Computed values

crystal, space group, case, theory, remark, result, measured
LaYAl2O6, No. 121, -1.5% biaxial strain parallel to (001), SevenNet-0 (machine-learned potential), -, cell volume per atom 10.6 Å^3/atom, -
SnSb2Te4, No. 166, under uniaxial strain of -2.4% in the [11-20] direction, rev-vdW-DF2, -, unit-cell parameter c 41.95 angstrom; mass per unit volume 6.395 g/cm³; average nearest-neighbor distance 3.069 angstrom; shortest Te–X distance (X in the first shell) 3.013 angstrom; longest Te–neighbour distance in the first coordination sphere 3.197 angstrom; mean strain normal to the load axis 0.772 %, "unstrained SnSb2Te4 (rhombohedral septuple-layer, R-3m): c = 41.629 Å (hexagonal setting, powder XRD); unstrained SnSb2Te4 (trigonal, R-3m): density 6.493 g/cm³ (calculated from lattice parameters)"
NbWO4, No. 14, -, DFT (PBE), -, cell volume per atom 10.7 Å^3/atom, -
SbP, -, 2D form, HSE06@PBE, "doubtful: the step to a band edge, which was taken from another method's bands, may not hold here", theoretical VBM–CBM gap 0.70 eV, -
In2AlAs3, No. 156, -, DFT (PBE), -, cell volume per atom 27.5 Å^3/atom, -
Zn2TaNb3Ge4Sb2, No. 107, -, WC, -, cell volume per atom 18.2 Å^3/atom, -
Mg2Cd4S3Se3, No. 156, under 8 GPa pressure, DFT-LDA, -, electron effective mass m* 0.14 m_0, -
Ba2ZrTiO6, No. 123, under 2.5 GPa pressure, DFT (PBE), -, cell length a 4.131 angstrom; unit-cell parameter c 8.192 angstrom; mass per unit volume 6.054 g/cm³; average nearest-neighbor distance 2.189 angstrom; shortest Zr–X distance (X in the first shell) 2.066 angstrom; longest Zr–neighbour distance in the first coordination sphere 2.143 angstrom, -
SrRuO3, I4/mcm, -1.5% biaxial strain in the (001) plane, DFT (PBEsol), -, total magnetic moment per atom 0.31 μB per atom, "unstrained SrRuO3 (perovskite): saturation moment per atom 0.32 μB (approximate, ground state)"
TlI-type TlCl, -, -, PET-OMAD-S (machine-learned potential), -, cell volume per atom 29.1 Å^3/atom, TlCl (Pm-3m): volume 29.68 Å³/atom (diffraction)
Sr2PbSnO6, Fm-3m, -, DFT (PBE), -, cell length a 8.374 angstrom; mass per unit volume 6.754 g/cm³; average nearest-neighbor distance 2.240 angstrom, -
rock-salt AgCl, -, sheared by +3.38% between the [110] and [001] axes, DFT (PBE), -, theoretical VBM–CBM gap 0.89 eV, "unstrained AgCl (rock-salt, Fm-3m): band gap 3.2 eV (300 K, indirect)"
half-Heusler NbCoSn, -, -, DFT (PBE), -, theoretical VBM–CBM gap 1.00 eV, -
Sr2CuO2I2, -, "2D form, biaxial strain ε_∥ = +0.5%", DFT (PBEsol), doubtful, DOS near E_F (about ±0.2 eV) 0.186 states/eV per atom, -
β-tridymite SiO2, -, under uniaxial strain of +2.4% in the [11-20] direction, DFT (PBEsol), doubtful, direction-averaged hole mass m_h (harmonic mean) 1.552 m_0, -
Si7C, No. 156, under uniaxial strain of +1.6% in the [11-20] direction, GFN1-xTB (tight binding), -, cell volume per atom 19.4 Å^3/atom, -
KHg2, No. 74, -, DFT (PBE), -, DOS near E_F (about ±0.2 eV) 0.512 states/eV per atom, -
MnAgAl2, P4/mmm, -, MACE-MPA-0 (machine-learned potential), -, cell volume per atom 14.7 Å^3/atom, -
SnSi7C8, Pm, +4.5% shear strain between [010] and [100], GFN1-xTB (tight binding), -, electron effective mass m* 0.54 m_0, -
RhCo, No. 164, -, DFT (PBE), -, DOS near E_F (about ±0.2 eV) 1.327 states/eV per atom; spin polarisation in the vicinity of the Fermi level -22.74 %; largest on-site spin moment 1.892 μ_B, -
TaNbP2, No. 7, "ordered, space group Pc, 38% unlike pairs", DFT (PBEsol), -, cell volume per atom 15.5 Å^3/atom, -
WMo3S2Se6, No. 8, -, PBE+D3(BJ), -, direction-averaged hole mass m_h (harmonic mean) 0.928 m_0, -
GaBAl4N6, No. 8, -, PET-MAD-S 1.6 (machine-learned potential), -, cell volume per atom 9.8 Å^3/atom, -
Ti2Te3, No. 163, under uniaxial strain of -0.8% in the [0001] direction, DFT (PBEsol), -, cell volume per atom 23.6 Å^3/atom, -
Mn2SSe, No. 166, "+3.6% biaxial strain in (11-20), no Poisson relaxation", MACE-MPA-0 (machine-learned potential), not the ground state, E(ε) − E(0) 18.87 meV/atom; mean in-plane stress (negative in compression) 4.310 GPa, -
TaNb3CN3, No. 160, -, LDA (VWN), -, theoretical VBM–CBM gap 0.00 eV, -
TiWNi2Si4, No. 10, under 2 GPa pressure, DFT (PBE), -, longest Ni–neighbour distance in the first coordination sphere 2.463 angstrom; (V − V_0)/V_0 -1.269 %, -
GaAl2As3, P3m1, +1% biaxial strain in the (0001) plane, HSE06@PBE, -, theoretical minimum direct band gap 1.664 eV, -
Co3NiSi8, No. 221, -, PW91, doubtful, DOS near E_F (about ±0.4 eV) 0.301 states/eV per atom, -
PbSiGe2, No. 115, at the lattice parameters of SnSiGe2, MACE-MPA-0 (machine-learned potential), -, G_Hill 18.05 GPa; Young's modulus (Voigt–Reuss–Hill average) 49.50 GPa; elastic stiffness constant C11 88.47 GPa; elastic stiffness constant C12 45.13 GPa; elastic stiffness constant C13 57.63 GPa; elastic stiffness constant C33 80.80 GPa, -
ZrTiSiGe, No. 25, under uniaxial strain of +1.5% in the [100] direction, DFT (PBEsol), -, DOS near E_F (about ±0.2 eV) 0.534 states/eV per atom; mean carrier speed at the Fermi energy 3.610 10⁵ m/s; E(ε) − E(0) 1.695 meV/atom; tension-positive uniaxial stress 2.218 GPa, -
TiCoNi2Si4, No. 6, -, WC, -, DOS near E_F (about ±0.2 eV) 0.565 states/eV per atom, -